Simulation summary

PET-OMat-S (machine-learned potential) run on trigonal ZrSi5C3Ge3 (P3m1) finished: V/N = 17 Å^3/atom
DFT (PBEsol) run on hexagonal Sc2ZnSnO6 (P-6m2), at 4 GPa finished: V/N = 12 Å^3/atom
MACE-MPA-0 (machine-learned potential) run on Ag2ZnSnTe4 (I-42m) finished: V/N = 33 Å^3/atom
MACE-MPA-0 (machine-learned potential) run on BiPd (R-3m) finished: V/N = 23 Å^3/atom; vs experiment: BiPd (P63/mmc): volume 22.04 Å³/atom (diffraction)